compound	space group	expt.	functional	volume [Å^3/atom]
Y₅Pb₃	P6₃/mcm	-	HSE06 hybrid DFT	29.3
alpha-cadmium phosphide	-	Cd3P2 (Pn-3m): volume 22.25 Å³/atom (diffraction)	r²SCAN+D4	23.5
YbIn3	Pm-3m	volume 24.51 Å³/atom (diffraction)	RPBE	26.7
jadarite NaLiHSiB₃O₈	-	volume 9.90 Å³/atom (298 K, diffraction)	optB88-vdW	9.9
magnesium plumbide	Fm3̄m	volume 26.62 Å³/atom (diffraction)	HSE06 hybrid DFT	26.6
calcium magnesium silicide	Pnma	volume 22.68 Å³/atom (100 K, diffraction)	r2SCAN meta-GGA	22.7
InSb2Se4Br	C2/m	volume 27.35 Å³/atom (293 K, diffraction)	HSEsol	27.1
CdIn2S4	Fd-3m	volume 22.48 Å³/atom (diffraction)	BEEF-vdW	24.2
hexagonal Pd2Ge	P-62m	-	GGA-PBEsol	14.7
FeB-type YPt	-	-	optB86b-vdW	21.8
HoPt3	Pm-3m	volume 16.78 Å³/atom (diffraction)	revPBE+D3	16.5
La₂ZrS₅	Pnma	volume 21.71 Å³/atom (100 K, diffraction)	GGA-PBE	22.2
perovskite neodymium gallate	-	volume 11.44 Å³/atom (diffraction)	PBE0	11.6
B2 cesium iodide	-	volume 47.62 Å³/atom (diffraction)	r²SCANh	49.2
GdPt	Pnma	volume 22.25 Å³/atom (diffraction)	BEEF-vdW	23.5
C14 TiCr₂	P6₃/mmc	volume 14.05 Å³/atom (diffraction)	rVV10	13.6
α-tellurium dioxide	-	volume 14.70 Å³/atom (diffraction)	optB88-vdW	14.9
pyrite iron disulfide	-	volume 13.24 Å³/atom (diffraction)	HSE06+D3	12.8
1T-tin disulfide	-	-	r²SCAN+D4	23.3
rutile-type nickel fluoride	-	volume 11.11 Å³/atom (diffraction)	rev-vdW-DF2	11.2
TlHgCl3	Pnma	-	vdW-DF-cx	27.0
GdFe3(BO3)4	R32	volume 9.87 Å³/atom (297 K, diffraction)	r²SCAN+D4	10.0
L12 PdCu3	Pm-3m	volume 12.56 Å³/atom (diffraction)	revPBE	13.2
chromium germanium carbide MAX phase	P6₃/mmc	-	PBE0	12.3